Calculations on CsH3N4Si2 [P2_1] with r2SCAN+rVV10 yield a formation energy from the elements of -0.83 eV per atom.

Calculations on a +0.5% strained surface of HO–Si–S–Si(O)(O)–OH dimers with DFT (PBE) yield a strain and steric energy of 0.44 eV per dimer and an ionization potential (IP) of 4.52 eV.

With VASP (PBE+U), we obtain for the C–Ge pair in Ga30In6N36 a defect level above the VBM of 0.3574 eV, a log₁₀ of the hole capture coefficient C_p of -6.56 cm³/s, a temperature position of the DLTS peak of 170 K and an optical emission energy E_em of 1.95 eV.

With DFT (PBE), we obtain for a (010) slab of Ir3La2Sn3Sr [Amm2] an E_surf of 0.89 J m-2.

With DFT (r2SCAN), we obtain for AcO4RbTi [P2_1/c] a magnetization M of 0.00 μB per atom.

Calculations on AlHMo5Si9 [C2] (NM calculation) with DFT (r2SCAN) yield a calculated energy band gap of 0.00 eV.

With DFT (PBE), we obtain for B2 InPd a V/N of 18.1 Å3/atom.

Calculations on Ba2IrGa [Pmmn] with DFT (r2SCAN) yield a formation energy from the elements of -0.43 eV per atom.

With DFT (r2SCAN), we obtain for CdSe2O5 [C2/c] a mass per unit volume of 4.79 g/cc, an energy relative to competing phases of -11 meV atom⁻¹ and an E_coh of 3.52 eV per atom.

With r2SCAN+rVV10, we obtain for a (101) slab of Ga2LiZr [P4/mmm] an E_surf of 1.81 J m-2.

Calculations on CeLa2NiO6 [P4/mmm] with r2SCAN+U yield a calculated energy band gap of 1.71 eV.

Calculations on Cs3GdO8P2 [P2_1] with DFT (r2SCAN) yield a V/N of 19.5 Å3/atom. In the lab, Cs3GdO8P2 (P21) shows a volume of 19.30 Å³/atom (296 K, diffraction).

With r2SCAN+rVV10, we obtain for K3O4Sb [P2/c] a V/N of 15.9 Å3/atom.

Calculations on defect chalcopyrite CdIn2Se4 with hybrid DFT (HSE06) yield a calculated smallest direct band-gap energy E_g,dir of 1.85 eV. When it is measured, the smallest direct gap is 1.49 eV (β, absorption edge).

With our DFT code (r2SCAN), we obtain for Ga-doped SiGe (25% Ge, [Ga] = 10^19.85 cm⁻³) grown at 900 °C a decimal logarithm of the hole number density per cubic centimetre of 19.85, an acceptor ionization energy of 0.0320 eV and a supersaturation (μ − μ_sat) of -0.280 eV.

Calculations on the (001) surface of NaBaAs [P4/nmm] with HSE06, with the vacuum from r2SCAN+rVV10 yield a HSE06 ionization potential of 2.20 eV and an electron affinity (EA) from the HSE06 hybrid functional of 1.19 eV.